DFT results

cubic Cu3AsS4 [No. 215], [001] axis strained uniaxially by +1% by r2SCAN → density of states within about 0.2 eV of the Fermi level 0.273 states/eV per atom, energy relative to the unstrained cell 0.283 meV/atom, uniaxial stress, positive in tension 0.588 GPa
trigonal Mo5W [No. 164] by r2SCAN → density of states within about 0.2 eV of the Fermi level 0.561 states/eV per atom
Ni2CuS6 [C2/m], on the lattice of Ni2CuSe6 by r2SCAN+D3(BJ) → density of states within about 0.2 eV of the Fermi level 0.377 states/eV per atom
TiMoS2Se2 [P3m1], +1.5% uniaxial strain along [11-20] by r2SCAN+rVV10 → density of states within about 0.2 eV of the Fermi level 0.254 states/eV per atom
Nb3W2Mo4 [P-3m1] by HSE06 (remark: doubtful) → density of states within about 0.2 eV of the Fermi level 0.441 states/eV per atom
rhombohedral InAgSb [No. 160] by PBEsol (remark: doubtful: it relaxed to a cell whose proportions differ from the given one's by over 8%) → density of states within about 0.2 eV of the Fermi level 0.415 states/eV per atom, mean Fermi velocity 10.42 10⁵ m/s
Sr2Hg3ZnGa4 [P-4m2] by r2SCAN → density of states within about 0.2 eV of the Fermi level 0.332 states/eV per atom
TiTcNiAl [F-43m], on the lattice of TiTcPtAl by MS2 → density of states within about 0.2 eV of the Fermi level 0.122 states/eV per atom, largest spin moment on one atom 0.000 μB
bcc Sb, pressurized to 4 GPa by PBEsol → density of states within about 0.2 eV of the Fermi level 0.575 states/eV per atom, mean Fermi velocity 15.20 10⁵ m/s
trigonal W2TaS2Se4 [No. 156], pressurized to 2 GPa by r2SCAN+D3(BJ) → density of states within about 0.2 eV of the Fermi level 0.289 states/eV per atom
trigonal Sn2TiSc3N2 [No. 156] by r2SCAN → density of states within about 0.2 eV of the Fermi level 0.384 states/eV per atom, shear modulus (Hill average) 83.33 GPa, Young's modulus (Hill average) 204.5 GPa, elastic constant C11 237.3 GPa, elastic constant C12 76.47 GPa, elastic constant C13 61.39 GPa
Sn3CdS4 [Pm-3m], -1.6% biaxial strain in the (001) plane by optB88-vdW → density of states within about 0.2 eV of the Fermi level 0.147 states/eV per atom
cubic ZnRuBa2O6 [No. 225] by LAK (remark: not the ground state) → density of states within about 0.2 eV of the Fermi level 0.510 states/eV per atom, spin polarisation near the Fermi level 100 %, largest spin moment on one atom 1.521 μB
cubic InPd2Ce [No. 225] by AM05 → density of states within about 0.2 eV of the Fermi level 1.767 states/eV per atom, mean Fermi velocity 2.085 10⁵ m/s, spin polarisation near the Fermi level 39.81 %, largest spin moment on one atom 0.401 μB; vs lab value: InPd2Ce (P63/mmc): ordered moment 0.11 μB (for Ce, In NMR and NQR in the antiferromagnetic state)
NbRu2Al3 [P4/mmm] by r2SCAN → density of states within about 0.2 eV of the Fermi level 0.665 states/eV per atom
Ca2IrZnC [P4/mmm], at 5 GPa by r2SCAN → density of states within about 0.2 eV of the Fermi level 0.425 states/eV per atom